First-principles data

Calculations on orthoferrite TbFeO$_3$ with RPBE yield a lattice constant a of 5.710 Å, a lattice constant b of 7.756 Å and a lattice constant c of 5.360 Å. As measured, it has a = 5.602, b = 7.635, c = 5.326 Å (diffraction, on the paper's own axes).

Calculations on ZrIrSn in P$\bar{6}$2c with r2SCAN yield a volume of 19.2 Å³/atom. Experiment gives ZrIrSn (P-62m) a volume of 18.88 Å³/atom (diffraction).

Calculations on c-Zr3N4 in I-43d with HSE06 yield a calculated least direct gap of 1.55 eV. In experiments on it, the band gap is 1.6 eV (cubic (c-Zr3N4)).

With r2SCAN+D4, we obtain for TlHgCl$_3$ in Pnma a volume of 28.0 Å³/atom.

With r2SCAN-L, we obtain for pyrite-type osmium ditelluride a volume of 22.6 Å³/atom. Experimentally, it has a volume of 21.81 Å³/atom (diffraction).

Calculations on smithsonite (zinc carbonate) in R$\bar{3}$c with r2SCAN yield a volume of 9.3 Å³/atom. In experiments on ZnCO3 (R-3c), the volume is 9.39 Å³/atom (diffraction).

With RPA, we obtain for orthorhombic dimolybdenum carbide (r2SCAN-optimized structure) an energy of formation of -0.15 eV/atom. When it is measured, the formation enthalpy is -52.3 kJ/mol (orthorhombic, 298 K).

Calculations on perovskite gadolinium manganite with r2SCAN+rVV10 yield an energy of formation of -3.04 eV/atom.

With r2SCAN, we obtain for Ti3GeC2 in P63/mmc (remark: the same as without the splitting, since it is a metal in r²SCAN) a highest phonon at Γ with LO-TO splitting of 676 cm⁻¹.

With r2SCAN+rVV10 with independent particles and HSE06's gap, where absorption reaches 1 per μm, we obtain for KInSe$_2$ in C2/c (after r2SCAN+rVV10 structural relaxation) a calculated optical gap of 2.58 eV. As measured, KInSe2 (C2/c) has an optical gap of 2.71 eV (at an unstated temperature, from a Tauc plot of absorption, on a film).

With PBEsol-1/2, we obtain for half-Heusler zirconium nickel tin in F$\bar{4}$3m (r2SCAN-optimized structure) a calculated band gap of 0.88 eV. Measurements on it find a band gap of 0.45 eV (half-Heusler, single crystal, optical reflectivity with Kramers-Kronig analysis).

With PBEsol, we obtain for ZnCo$_2$O$_4$ (zinc cobaltite) in Fd$\bar{3}$m a volume of 9.3 Å³/atom.

Calculations on BaSnS2 in P21/c with revPBE+D3 yield a calculated band gap of 1.77 eV. Experiment gives it a band gap of 2.4 eV (monoclinic).

Calculations on monoclinic chlorate of potash in P2$_1$/m with revTPSS yield a volume of 18.7 Å³/atom. In the lab, it shows a volume of 17.05 Å³/atom (diffraction).

With rVV10, we obtain for kesterite-type copper zinc germanium sulfide an energy of formation of -0.49 eV/atom.

With PBE, we obtain for BaNd$_2$ZnO$_5$ in I4/mcm a static permittivity of 31.5. When it is measured, the static permittivity is 22.6 (ceramic, at 8.9 GHz).

With HSE06, we obtain for type-II clathrate Na$_3$Si$_{17}$ a volume of 19.9 Å³/atom.

With SCAN, we obtain for Ta$_2$AlC MAX phase a bulk modulus of 210 GPa. Measurements on it find a bulk modulus of 251 GPa (MAX phase).

Calculations on MnP-type platinum silicide with vdW-DF3-opt2 yield an energy of formation of -0.66 eV/atom. In experiments on PtSi (Pnma), the formation enthalpy is -0.62 eV/atom (298.15 K).

With RPBE, we obtain for Pr3Ga3Ge2O10S3 in P-62c a lattice constant a of 10.342 Å and a lattice constant c of 7.536 Å.

Calculations on rhombohedral potassium iodate with r2SCAN yield a static permittivity of 9.3. Experiment gives KIO3 (P1) a static permittivity of 16.9 (at 2 MHz).

Calculations on A15 Cr$_3$Ga in Pm$\bar{3}$n with r2SCANh yield a spin moment of Cr of 3.33 μB.

With MS2, we obtain for CsGeB3O7 in Pna21 an energy of formation of -2.30 eV/atom.

With PET-OMATPES (a learned potential that was trained on r2SCAN), at its own relaxed structure and not DFT's, we obtain for Co$_2$FeGa in Fm$\bar{3}$m a volume of 11.4 Å³/atom. As measured, it has a volume of 11.80 Å³/atom (diffraction).

Calculations on Ca$_2$N (dicalcium nitride) in R$\bar{3}$m with r2SCAN+D3 yield a lattice constant a of 3.571 Å and a lattice constant c of 19.082 Å. Experimentally, it has a = 3.627, c = 18.972 Å (298 K, diffraction).

With r2SCAN-L, we obtain for Tl3TaS4 in I-43m a lattice constant a of 7.771 Å. When it is measured, a = 7.67 Å (diffraction).

With AFQMC, we obtain for cubic perovskite calcium titanate (r2SCAN-optimized structure) a cohesive energy of 6.30 eV per atom.

Calculations on cubic gallium antimonide with r2SCAN yield a lattice constant a of 6.133 Å. In the lab, it shows a = 6.096 Å (300 K).

With HSE06+D3, we obtain for CaMg$_2$Bi$_2$ in P$\bar{3}$m1 a calculated least direct gap of 1.36 eV.

Calculations on natrotantite (Na$_2$Ta$_4$O$_{11}$) with BLYP yield a volume of 12.7 Å³/atom. When it is measured, the volume is 11.99 Å³/atom (diffraction).

With BLYP, we obtain for BaSrTi$_2$O$_6$ (BST50) in Fm$\bar{3}$m an energy of formation of -3.22 eV/atom.

Calculations on cubic Laves phase HfZn$_2$ with RPBE yield a spin moment of Hf of 0.50 μB.